Simulation summary

RbNaOsO4 (#82) / DD-r2SCANH / theoretical min. direct gap 5.138 eV
ordered GaTe0.5Se0.5 (#166), under +1.5% shear between [11-20] and [1-100] / PET-OMAD-S (machine-learned potential) / E_strained − E_unstrained 0.355 meV atom⁻¹ / τ_shear 0.335 GPa
monoclinic Cu2SnS3, under 6 GPa / DFT (r2SCAN) / frequency of the lowest Γ-point optical mode (negative values denote imaginary frequencies) 49.88 cm⁻¹
ordered GaP0.6As0.4 (#8), under 2 GPa / GFN1-xTB (tight binding) / average volume per atom 22.3 Å^3/atom
Gd2Co2Si3Ge3 (#5) / MACE-MPA-0 (machine-learned potential) / average volume per atom 16.9 Å^3/atom
MgNb2Rh3 (#123) / DFT (PBEsol) (remark: without LO-TO splitting) / maximum zone-center phonon frequency (no LO-TO splitting) 297 cm⁻¹
Ag3CuCl4 (I-42m), +1.2% biaxial strain in the (100) plane / hybrid DFT (HSE06) / length of lattice vector c 11.88 Å / ρ 4.279 g/cm³ / average nearest-neighbor distance 2.463 Å / shortest Ag nearest-neighbour distance 2.620 Å / distance from silver to the furthest atom in its first coordination sphere 2.629 Å / out-of-plane strain ε_⊥ for the (100) orientation -2.087 %
CaPbF4 (#123) / HSE06+BSE / ground-state direct-exciton binding energy 1.121 eV / E_opt (first bright exciton) 4.913 eV / refractive index at 589 nm including excitonic effects 1.819
2H-SnS2, under +1.5% shear between [0001] and [11-20] / r2SCAN+D3(BJ) / frequency of the lowest Γ-point optical mode (negative values denote imaginary frequencies) 208.1 cm⁻¹
ordered Ba2Sb0.25P0.75 (#38) / DFT (PBEsol) (remark: doubtful: the cell and its end members may not have kept one structure) / ΔH_mix relative to Ba2Sb (I4/mmm) and Ba2P (I4/mmm) 16.66 meV atom⁻¹
RuNi2AgAl4 (P4/mmm) / DFT (r2SCAN) / resistivity ρ at 300 K 15.5 μΩ-cm
Rb2PdSSe (#44) / DFT (LDA) (remark: without LO-TO splitting) / maximum zone-center phonon frequency (no LO-TO splitting) 325 cm⁻¹
AlSe (#58) / PET-MAD-S 1.6 (machine-learned potential) / average volume per atom 26.4 Å^3/atom
Zn2AlBiO6 (#146), biaxially strained by -3% in the (11-20) plane, cell otherwise fixed / DFT (r2SCAN) / static relative permittivity 13.4
MgZn4SeTe4 (#160) / hybrid DFT (HSE06) / ΔH_f -0.72 eV/atom
Rb4HFBr2 (P2/m) / PBEsol+D3(BJ) (remark: doubtful: it includes the strain energy of another functional's geometry) / ΔH_f -1.72 eV/atom
4H-SiC, under biaxial strain of -2.4% in the (0001) plane / GFN1-xTB (tight binding) / average volume per atom 10.9 Å^3/atom [measured: unstrained SiC (R3m): volume 10.36 Å³/atom (diffraction)]
TiSe (#194), +1% uniaxial strain parallel to [0001] / rMS-RPBEl / DOS within ~0.2 eV of E_F 0.513 states/eV per atom / ⟨v_F⟩ 2.522 10⁵ m/s / E_strained − E_unstrained 0.975 meV atom⁻¹ / uniaxial stress (tension positive) 1.860 GPa
Ba2CaSnSe3S (#6) / DFT (r2SCAN) / ε_∞ (isotropic average) 6.389 / n_avg (long-wavelength limit, mean over directions) 2.528
Mo2O3 (#167), +1.5% uniaxial strain parallel to [11-20] / DFT (r2SCAN) / DOS within ~0.2 eV of E_F 0.142 states/eV per atom
Ga4N3As (#25) / GFN1-xTB (tight binding) / frequency of the lowest Γ-point optical mode (negative values denote imaginary frequencies) 60.54 cm⁻¹
Cu6Zn2N (Fm-3m) / DFT (LDA) / DOS within ~0.2 eV of E_F 0.381 states/eV per atom
Ag2NaAsSe4 (#82) / DFT (PBEsol) / ΔH_f -0.19 eV/atom
ordered Sn0.375Si0.625 (#160), under 8 GPa / rev-vdW-DF2 (remark: doubtful: the gap is so narrow that the bands may be crossed or inverted) / theoretical band-gap energy 0.07 eV
wurtzite BP, -1.6% uniaxial strain parallel to [11-20] / hybrid DFT (HSE06) / theoretical min. direct gap 3.472 eV [measured: BP (F-43m): smallest direct gap 4.25 eV (film, photo- and electroreflectance)]
CaAuAs (P-6m2), +3% uniaxial strain along [1-100] / DFT (r2SCAN) / average volume per atom 23.0 Å^3/atom
ScZrRuCo (#216) / PET-OMat-S (machine-learned potential) / frequency of the lowest Γ-point optical mode (negative values denote imaginary frequencies) 171.3 cm⁻¹
TaP (I41md), -2.4% uniaxial strain along [001] / DFT (PBEsol) / theoretical band-gap energy 0.00 eV [measured: unstrained TaP (I41md): band gap 0 eV (metallic, no gap)]
Li2MgZnH6 (#146), under 3 GPa / DFT (r2SCAN) / theoretical band-gap energy 3.04 eV
InGa2AlP4 (P-42m) / PBEsol on HSE06 bands + spin-orbit coupling / isotropically averaged electron mobility μ_e at 300 K 321.0 cm²/Vs / mobility of electrons within the basal plane at T = 300 K 353.0 cm²/Vs / 300 K electron mobility along the crystallographic c-axis 257.1 cm²/Vs / electron mobility (strain-plane average, 300 K) 353.0 cm²/Vs / electron drift mobility at 300 K, perpendicular to the strain plane 257.1 cm²/Vs / directionally averaged hole mobility at 300 K 165.4 cm²/Vs
GaAl3P3Sb (#160) / PET-OMat-S (machine-learned potential) / VRH shear modulus G 38.68 GPa / Young's modulus E in the Hill approximation 97.69 GPa / C11 126.8 GPa / C12 42.76 GPa / C13 36.35 GPa / C33 133.4 GPa
InGaZnO4 (R3m), +0.75% uniaxial strain along [1-100] / DFT (r2SCAN) / unit-cell edge length a 3.327 Å / length of lattice vector c 25.71 Å / ρ 6.381 g/cm³ / average nearest-neighbor distance 1.981 Å / shortest O nearest-neighbour distance 1.914 Å / distance from oxygen to the furthest atom in its first coordination sphere 2.200 Å [measured: InGaZnO4 (amorphous): density 5.9 g/cm³ (film, X-ray reflectivity)]